DFT results

Task: estimate the revTPSS result for NaGeP in P6_3mc.
Answer: cell volume per atom 21.7 Å³/atom

Task: estimate the DFT-LDA result for In2Zn2FePdTi2 in P-4m2.
Answer: magnetization M 0.10 μ_B/atom

Task: estimate the PET-OMat-S (machine-learned potential) result for ZnMgS2 in P3m1 (pressure: 4 GPa).
Answer: cell volume per atom 20.4 Å³/atom

Q: What does GGA-PBEsol give for TiSi3C4 in P3m1?
A: The calculated minimum direct band gap is 1.333 eV.

Q: What does PET-MAD-S 1.6 (machine-learned potential) give for BiInTi6 in P-6m2 (remark: doubtful: the cell and its end members may not have kept one structure)?
A: The mixing enthalpy with respect to P63/mmc Ti3In and P63/mmc Ti3Bi is -5.686 meV atom⁻¹.

Q: What does SevenNet-l3i5+D3(BJ) (machine-learned potential) give for GaLiSe2 in I-42d?
A: The arithmetic mean of the Voigt and Reuss shear moduli is 15.26 GPa, the E_Hill is 40.44 GPa, the second-order elastic constant C11 is 51.47 GPa, the second-order elastic constant C12 is 29.39 GPa, the second-order elastic constant C13 is 33.80 GPa and the second-order elastic constant C33 is 50.98 GPa.

Q: What does GGA-PBEsol give for GaSnCsF6 in P1 (under uniaxial strain of -1.2% in the [001] direction)?
A: The lowest zone-centre optic mode frequency (negative when imaginary) is 45.15 cm⁻¹.

Q: What does r2SCAN+rVV10 give for BeB2C2 in Pnnm (remark: doubtful: it includes the strain energy of another functional's geometry)?
A: The enthalpy of formation is -0.03 eV/atom.

Task: estimate the DFT-LDA result for Sc3AgAl2 in P4/mmm (on the lattice of Sc3CuAl2).
Answer: calculated band gap 0.00 eV

Q: What does HSE06 hybrid DFT give for MnZrCa2O6 in Fm-3m (remark: not the ground state)?
A: The calculated band gap is 3.64 eV.

Q: What does r2SCAN meta-GGA give for ZnBa2Si in R3m (remark: doubtful)?
A: The room-temperature resistivity is 79.1 uOhm cm.

Task: estimate the GGA-PBEsol result for VScO4 in P2/c.
Answer: lowest zone-centre optic mode frequency (negative when imaginary) 82.65 cm⁻¹, mean electronic dielectric constant ε∞ 6.713 and orientationally averaged refractive index in the long-wavelength limit 2.591

Task: estimate the GGA-PBEsol result for ZnLiPSe4 in I-4.
Answer: cell volume per atom 24.1 Å³/atom

Task: estimate the r2SCAN+rVV10 result for MnScCsCl6 in P312 (remark: doubtful).
Answer: directionally averaged hole effective mass (harmonic mean) 5.020 m_e

Q: What does evGW@r2SCAN give for GaAlHgSe2 in C2/m?
A: The calculated band gap is 2.18 eV.

Task: estimate the r2SCAN+rVV10 result for Ba3Sc4O9 in R-3.
Answer: cell volume per atom 14.3 Å³/atom

Q: What does optB88-vdW give for NaGeSb in P6_3mc (+1% equibiaxial strain in (0001))?
A: The cell volume per atom is 28.5 Å³/atom.

Task: estimate the GGA-PBEsol result for Zn2Be2TeSe3 in Pm (+1% equibiaxial strain in (100)).
Answer: total energy per atom referenced to zero strain 1.838 meV atom⁻¹ and mean biaxial stress (tension positive) 1.396 GPa

Q: What does optB88-vdW give for Cu2In in I4/mmm (remark: doubtful)?
A: The relative energy vs. the Fd-3m polymorph is 88.72 meV atom⁻¹.

Task: estimate the GGA-PBEsol result for Li2InGaSe4 in I-4.
Answer: directionally averaged hole effective mass (harmonic mean) 0.464 m_e, arithmetic mean of the Voigt and Reuss shear moduli 15.02 GPa, E_Hill 39.51 GPa, second-order elastic constant C11 47.32 GPa and second-order elastic constant C12 25.74 GPa

Task: estimate the PET-OMAD-S (machine-learned potential) result for Pb6S5Te in C2/m.
Answer: enthalpy of formation -0.50 eV/atom

Q: What does r2SCAN meta-GGA give for CuRhTe4 in P2/m (under uniaxial strain of +0.8% in the [100] direction)?
A: The cell volume per atom is 26.0 Å³/atom.

Q: What does GGA-PBEsol give for ReAlSn in I4mm?
A: The second-order elastic constant C33 is 306.4 GPa, the second-order elastic constant C44 is 153.4 GPa, the Poisson's ratio (Voigt–Reuss–Hill average) is 0.215, the polycrystalline longitudinal sound velocity is 5.524 km/s, the aggregate shear-wave velocity VS is 3.328 km/s and the θD from elastic constants is 432.8 K.

Task: estimate the WC result for WCaO4 in I4_1/a.
Answer: cell volume per atom 12.9 Å³/atom
When it is measured, the volume is 13.03 Å³/atom (diffraction).